DFT results

* CdS (space group P63/mmc), at 3 GPa: GW (G₀W₀@PBE) computed minimum direct band gap 1.350 eV [lab value: CdS (P63mc) at ambient pressure: band gap 2.58 eV (at 1.3 K)]
* Li5SbO5 (space group C2/m): HSE06@PBE computed minimum direct band gap 4.897 eV
* LuPd3 (space group Pm-3m): r2SCAN+rVV10 mean Fermi velocity ⟨vF⟩ 4.473 10⁵ m/s
* hafnium titanium oxide HfTi3O8 (space group Cm), -2% (100) biaxial strain: DFT (PBEsol) hole effective mass mh* harmonically averaged over directions 1.463 m_0, total energy per atom referenced to zero strain 5.822 meV/atom, average in-plane stress (tensile positive) -3.495 GPa